orthorhombic HfTa2CoB3 in Cmcm / r²SCAN / shear modulus 182 GPa / Young's modulus 437 GPa
triclinic RbNiO2 in P-1 / r²SCAN / shear modulus 21 GPa / Young's modulus 55 GPa
α-Mg3Bi2 in P-3m1 / r²SCAN+rVV10 / shear modulus 19 GPa / Young's modulus 49 GPa [experiment: shear modulus 13.4 GPa (resonant ultrasound spectroscopy), Young's modulus 36 GPa (by resonant ultrasound spectroscopy)]
rhombohedral YFe2OsB2 in R-3m / r²SCAN / shear modulus 107 GPa / Young's modulus 271 GPa